SrLa2Se4 (I-42d) was studied in HSE06 hybrid DFT, where its computed direct gap Eg^dir equals 2.65 eV, its computed SOC-corrected band gap equals 2.48 eV, its mass density equals 5.94 g cm⁻³ and its E_hull (compound itself excluded from the hull) equals -5 meV atom⁻¹.
Li2Ga7 (Cm) was studied in HSE06 hybrid DFT, where its computed direct gap Eg^dir equals 0.89 eV and its computed SOC-corrected band gap equals 0.31 eV.
Bi2SiO5 (Cmc21) was studied in HSE06 hybrid DFT, where its computed direct gap Eg^dir equals 4.02 eV and its computed SOC-corrected band gap equals 3.68 eV.
Within HSE06+D3, ZrSeS2 (P2_1/m) is found to have a computed direct gap Eg^dir of 1.20 eV, a computed SOC-corrected band gap of 1.10 eV, a mass density of 4.63 g cm⁻³ and an E_hull (compound itself excluded from the hull) of 59 meV atom⁻¹.
Y6Bi17NbO36 (P1) was studied in HSE06 hybrid DFT, where its computed direct gap Eg^dir equals 1.68 eV.
Within HSE06+D3, Hg3SiO2F6 (P-3m1) is found to have a computed direct gap Eg^dir of 3.79 eV, a computed SOC-corrected band gap of 3.66 eV, a mass density of 6.87 g cm⁻³ and an E_hull (compound itself excluded from the hull) of -82 meV atom⁻¹.
Within HSE06 hybrid DFT, BaSr5O6 (C2/m) is found to have a computed direct gap Eg^dir of 4.44 eV.
In experiments on CuIn5S8 (alloy, Fd-3m), the smallest direct gap is 1.62 eV (300 K, photoresponse edge of a surface barrier). CuIn5S8 (F-43m) was studied in r2SCAN+rVV10, where its computed direct gap Eg^dir equals 0.56 eV.
Within HSE06 hybrid DFT, La3BiO6 (R-3) is found to have a computed direct gap Eg^dir of 3.97 eV.
Rb4CuSi2O7 (P-1) was studied in HSE06 hybrid DFT, where its computed direct gap Eg^dir equals 3.83 eV.
Cu2InAlSe4 (I-4) was studied in HSE06+D3, where its computed direct gap Eg^dir equals 1.66 eV, its computed SOC-corrected band gap equals 1.59 eV, its mass density equals 5.44 g cm⁻³ and its E_hull (compound itself excluded from the hull) equals 2 meV atom⁻¹.
In the lab, LiI (P63mc) shows an optical gap of 6.12 eV (film, exciton spectrum). LiI (P63mc) was studied in HSE06 hybrid DFT, where its computed direct gap Eg^dir equals 5.48 eV.